First-principles data

Crystal	Space group	Case	Theory	Remark	Result	observed
BiCuO4	Cmmm	+1% biaxial strain in the (001) plane, other dimensions held	DFT-HSE06	-	lowest optical phonon frequency at Γ (imaginary shown as negative) -432.8 1/cm	-
KNa2BiO4	I-42m	-	HLE17	-	calculated VBM–CBM gap 2.18 eV	-
Zn2SiGePAs3	P1	-	DFT-r2SCAN	-	ρ_calc 4.748 g cm⁻³; average nearest-neighbor distance ⟨dNN⟩ 2.339 angstrom; a-axis lattice constant 5.572 angstrom; cell parameter along the b axis 5.591 angstrom; lattice parameter c 6.730 angstrom; mean nearest-neighbour (NN) distance of silicon for a coordination number of 4 2.340 angstrom	-
Al4IrRh3	P4/mmm	-	PBEsol+DMFT	-	largest persistent d-electron local moment in the paramagnet 0.066 Bohr magnetons; max. d-shell μ_inst 1.120 Bohr magnetons; quasi-particle mass in units of the bare band mass 1.063	-
V2Zr2CN	P2/m	-	DFT-HSE06	-	average volume per atom 13.3 Å^3/atom	-
AlB2-type TiB2	P6/mmm	-2.25% uniaxial strain along [11-20]	PBEsol+DMFT	-	largest persistent d-electron local moment in the paramagnet 0.000 Bohr magnetons; max. d-shell μ_inst 1.552 Bohr magnetons; quasi-particle mass in units of the bare band mass 1.085	-
SbNS2Cl6	Immm	at 0.5 GPa	PET-OMat-S+D3(BJ) (machine-learned potential)	-	average volume per atom 24.6 Å^3/atom	SbNS2Cl6 (Immm) at ambient pressure: volume 26.22 Å³/atom (diffraction)
SrTlSCl	R3m	-	RS-DDH	-	calculated VBM–CBM gap 4.00 eV	-
PbRb2Cl6	Fm-3m	-	DFT-PBEsol	-	average volume per atom 29.4 Å^3/atom	volume 29.46 Å³/atom (diffraction)
SnCu2SiO6	Pmm2	on the lattice of Cu2SnGeO6	HSE06+D3(BJ)	-	lowest optical phonon frequency at Γ (imaginary shown as negative) 23.85 1/cm	-
PdPtSi2	Pmc21	-	PET-OMat-S (machine-learned potential)	-	lowest optical phonon frequency at Γ (imaginary shown as negative) 34.95 1/cm	-
ZnSiN2	R-3m	-	DFT (LDA)	without LO-TO splitting	ω_max(Γ) 747 1/cm	-
PdSiS3	C2/m	-1.5% uniaxial strain along [010]	DFT-HSE06	-	calculated VBM–CBM gap 2.29 eV	-
Ni4PdLa	Cmmm	-	DFT-HSE06	-	near-Fermi-level density of states (DOS, window half-width ≈ 0.2 eV) 0.277 states/eV per atom; spin polarization near EF -20.42 %; highest spin magnetic moment among all atomic sites 0.818 Bohr magnetons	-
AlScYN3	P3m1	-0.8% uniaxial strain along [1-100]	DFT-r2SCAN	-	mean ε_trans 0.217 %	-
CuC4N3	Ima2	-	HSE06+D3	-	average volume per atom 14.7 Å^3/atom	-
F	C2/m	at 4.5 GPa	r²SCAN+D3(BJ)	doubtful	maximum distance from F to its first-shell neighbors 1.397 angstrom; volume change -22.22 %	-
Fe3TiZr2	R-3m	-	PET-OMat-S (machine-learned potential)	without LO-TO splitting	ω_max(Γ) 331 1/cm	-
Tl4H3F	I4/mmm	-	DFT-r2SCAN	-	formation energy per atom -0.10 eV per atom	-
AlGa3Ca2	Cm	-	DFT-PBEsol	-	calculated VBM–CBM gap 0.00 eV	-
Bi2Ca2Sr3O2	P-4m2	-	HSE12s	without LO-TO splitting	ω_max(Γ) 415 1/cm	-
AlGaP2	C2/m	at 1 GPa	GFN1-xTB (tight binding)	-	average volume per atom 22.7 Å^3/atom	-
HfSiO4	F-43m	-	r²SCAN0	-	calculated VBM–CBM gap 7.40 eV	HfSiO4 (amorphous): band gap 6.0 eV
RhMgSi	P-62m	-	PET-MAD-S 1.6 (machine-learned potential)	-	formation energy per atom -0.60 eV per atom	-
Pb2SiGe3	P3m1	-	DFT-PBEsol	-	formation energy per atom 0.29 eV per atom	-
ScLa2Ge2	Immm	-	optB86b-vdW	doubtful: it includes the strain energy of another functional's geometry	formation energy per atom -0.79 eV per atom	-
tetragonal KN3	-	-2% uniaxial strain along [100]	DD-r²SCANH	-	calculated minimum direct band gap 7.676 eV	-
Cs2K2OAt2	I4/mmm	on the lattice of Cs2Rb2OAt2	DFT-r2SCAN	-	average nearest-neighbor distance ⟨dNN⟩ 3.084 angstrom; average K-site bond length (2 nearest neighbors) 2.872 angstrom	-
AlGa2As3	I-4m2	+1% biaxial strain in the (001) plane	DFT-r2SCAN	-	a-axis lattice constant 4.054 angstrom; lattice parameter c 16.82 angstrom; ρ_calc 4.698 g cm⁻³; average nearest-neighbor distance ⟨dNN⟩ 2.463 angstrom; smallest first-neighbour distance of arsenic 2.461 angstrom; maximum distance from As to its first-shell neighbors 2.468 angstrom	-
PdSr3Ba	I4mm	-	DFT-PBEsol	-	resistivity–mean free path product in the basal plane 57.84 10⁻¹⁶ Ω m²; ρλ along the c-axis 35.79 10⁻¹⁶ Ω m²; νH 0.229; aggregate compressional wave velocity VP 2.804 km s⁻¹; transverse wave speed cT in a polycrystalline solid 1.663 km s⁻¹; ΘD (elastic) 154.3 K	-
PbCoFeMo	F-43m	on the lattice of CrFeCoPb	DFT-r2SCAN	-	lowest optical phonon frequency at Γ (imaginary shown as negative) 133.6 1/cm	-
PdIn2	Fm-3m	-	DFT-r2SCAN	-	ρ_calc 8.538 g cm⁻³; average nearest-neighbor distance ⟨dNN⟩ 2.769 angstrom; a-axis lattice constant 6.394 angstrom; average In-site bond length (4 nearest neighbors) 2.769 angstrom	-